Task: estimate the HSE result for intermetallic Y12Ni6Sn [Im-3, No. 204].
Answer: near-Fermi-level density of states (DOS, window half-width ≈ 0.4 eV) 0.645 states/eV per atom

Q: What does r²SCAN give for LiHfZrN3 (lithium hafnium zirconium nitride) [C2/m, No. 12]?
A: The V/N is 11.6 A^3/atom.

Task: estimate the HSE result for a (010) slab of Rb2LiVS4 (rubidium lithium vanadium sulfide) [Fddd, No. 70] (6.5 Å film).
Answer: mean nearest-neighbor separation 2.426 angstrom, film thickness (nucleus to nucleus) 4.913 angstrom and smallest interatomic separation 2.109 angstrom

Task: estimate the MACE-MPA-0 (machine-learned potential) result for Ti3WAl2C2 (titanium tungsten aluminum carbide) [P3m1, No. 156].
Answer: enthalpy of formation -0.61 eV atom⁻¹

Task: estimate the HSE result for a Cd atom occupying an Al lattice site (Cd_Al) in full-Heusler ScAu2Al (1 in 8).
Answer: near-Fermi-level density of states (DOS, window half-width ≈ 0.4 eV) 0.364 states/eV per atom

Q: What does GGA-PBEsol give for Cr3OsS4 [P-1]?
A: The K0 is 180 GPa.

Q: What does GGA-PBEsol give for Ag substituting for Zr in Ruddlesden-Popper Ba2ZrO4 [I4/mmm] (1 in 5)?
A: The substitution energy E_sub is 11.09 eV.

Task: estimate the HSE result for a S atom occupying an O lattice site (S_O) (next to 2 Ge) in GdMnGe2O7 [Cmme, No. 67] (1 in 28).
Answer: calculated widest band gap in the vicinity of the Fermi level 2.507 eV, calculated gap between the highest occupied and lowest unoccupied levels 2.507 eV, total magnetic moment per cell 44 μB and highest spin moment of any atom 6.937 μB

Task: estimate the r²SCAN result for a Si atom occupying a Ge lattice site (Si_Ge) (site 1 of 2) in ZrTiGe2O8 [P2, No. 3] (1 in 4).
Answer: substitution energy E_sub -3.00 eV

Q: What does HSE give for a neutral Sr vacancy (V_Sr) in intermetallic Sr4Au3Bi [I4/mmm, No. 139] (32-atom cell, from the pure elements) (remark: doubtful: it includes the strain energy of another functional's geometry)?
A: The formation energy is 1.68 eV.

Task: estimate the optB88-vdW+U result for Cu3AgO4 [Pmmm].
Answer: near-Fermi-level density of states (DOS, window half-width ≈ 0.4 eV) 0.509 states/eV per atom

Q: What does r2SCAN+SOC give for a Pb atom occupying an In lattice site (Pb_In) in intermetallic Y4Zn3In [R-3m, No. 166] (1 in 4) (remark: doubtful: it includes the strain energy of another functional's geometry)?
A: The substitution energy E_sub is -0.09 eV.

Task: estimate the LDA result for an atomically thin sheet of ZrSn2S5Se [Cm, No. 8] (2 layers).
Answer: conduction band minimum below the vacuum level 5.89 eV

Task: estimate the r2SCAN+D3(BJ)+SOC result for intermetallic Zn25Cd2 [C2/m, No. 12] (close pair) (remark: doubtful: it includes the strain energy of another functional's geometry).
Answer: pair binding energy (negative = bound) 0.016 eV

Task: estimate the r²SCAN result for intermetallic ScHfIr2 [Cmmm, No. 65].
Answer: near-Fermi-level density of states (DOS, window half-width ≈ 0.4 eV) 0.480 states/eV per atom

Task: estimate the rVV10 result for a neutral Ga vacancy (V_Ga) (site 1 of 4) in Ga4Se3S [Pmn21, No. 31] (32-atom cell, from the pure elements).
Answer: formation energy 2.33 eV

Task: estimate the v2-sregTM result for Hf2PdSb3 (hafnium palladium antimonide) [P-4m2, No. 115].
Answer: near-Fermi-level density of states (DOS, window half-width ≈ 0.4 eV) 0.520 states/eV per atom

Q: What does HISS give for the Bi2AsS2(010) surface [C2/m, No. 12] (4.0 Å film)?
A: The calculated smallest valence-to-conduction band gap at the same k-point is 1.789 eV.

Q: What does HSE03 give for a (010) slab of Y2NiSi2 (yttrium nickel silicide) [C2/m, No. 12] (8.3 Å film)?
A: The near-Fermi-level density of states (DOS, window half-width ≈ 0.2 eV) is 0.650 states/eV per atom.

Q: What does rev-vdW-DF2 give for a neutral In vacancy (V_In) in intermetallic Ba5Pt2In [Fmmm, No. 69] (32-atom cell)?
A: The near-Fermi-level density of states (DOS, window half-width ≈ 0.4 eV) is 0.829 states/eV per atom.

Q: What does r2SCAN+SOC give for the intermetallic MgTi2Ir2(100) surface [P4/mbm, No. 127] (11.1 Å film) (remark: doubtful: it includes the strain energy of another functional's geometry)?
A: The surface formation energy is 2.29 J/m2.

Task: estimate the r²SCAN result for P substituting for S in TiS [P-6m2] (1 in 27).
Answer: near-Fermi-level density of states (DOS, window half-width ≈ 0.4 eV) 0.330 states/eV per atom

Q: What does HSE give for a neutral Ca vacancy (8-fold site) in CaCO3-IIIb [P-1] (40-atom cell, from the pure elements) (remark: doubtful: it includes the strain energy of another functional's geometry)?
A: The formation energy is 11.32 eV.

Task: estimate the r²SCAN result for a neutral Mg vacancy (V_Mg) (site 5 of 5) in Mg15Si (magnesium silicide) [P-6m2, No. 187] (48-atom cell).
Answer: near-Fermi-level density of states (DOS, window half-width ≈ 0.4 eV) 0.369 states/eV per atom

Task: estimate the HSE result for a thin (001)-oriented layer of LiCaAs (lithium calcium arsenide) (about 8 Å thick, with Ba for the outermost Ca).
Answer: conduction band minimum below the vacuum level 1.13 eV

Task: estimate the LDA result for a thin (110)-oriented layer of Ir2CoGe4 (iridium cobalt germanide) (about 10 Å thick (on the ordered crystal's own axes), with Si for the outermost Ge).
Answer: near-Fermi-level density of states (DOS, window half-width ≈ 0.2 eV) 0.639 states/eV per atom

Task: estimate the r²SCAN result for an Ag atom occupying an Ir lattice site (Ag_Ir) in Ti3Ir2Si3 (titanium iridium silicide) [Cmcm, No. 63] (1 in 12).
Answer: substitution energy E_sub 2.45 eV

Task: estimate the PBEsol+DMFT result for a Co atom occupying a Cu lattice site (Co_Cu) in orthorhombic copper germanium selenide [Imm2, No. 44] (10% Co).
Answer: largest paramagnetic-state d-shell local moment at long times 1.859 μB and maximum equal-time d-shell moment 1.983 μB

Q: What does HSE give for a Mn atom occupying an Os lattice site (Mn_Os) in OsHCl6 [C2/m, No. 12] (1 in 4)?
A: The calculated widest band gap in the vicinity of the Fermi level is 0.948 eV, the calculated gap between the highest occupied and lowest unoccupied levels is 0.226 eV, the total magnetic moment per cell is 1 μB and the highest spin moment of any atom is 3.031 μB.

Task: estimate the r2SCAN+rVV10 result for Mn substituting for Si in HfPtSi [Pnma] (1 in 8) (remark: doubtful: the moment doesn't fit the electron count, so bands are partly filled on this k-mesh).
Answer: total magnetic moment per cell 3.155 μB and highest spin moment of any atom 3.633 μB

Q: What does GGA-PBEsol give for a neutral Mg vacancy in MgScNO [P4/mmm] (32-atom cell, from the pure elements)?
A: The formation energy is 5.74 eV.

Task: estimate the GGA-PBEsol result for PbFCl-type lanthanum fluorosulfide.
Answer: calculated widest band gap in the vicinity of the Fermi level 1.285 eV and calculated gap between the highest occupied and lowest unoccupied levels 1.285 eV
Experiment gives it an optical gap of 2.8 eV (at an unstated temperature).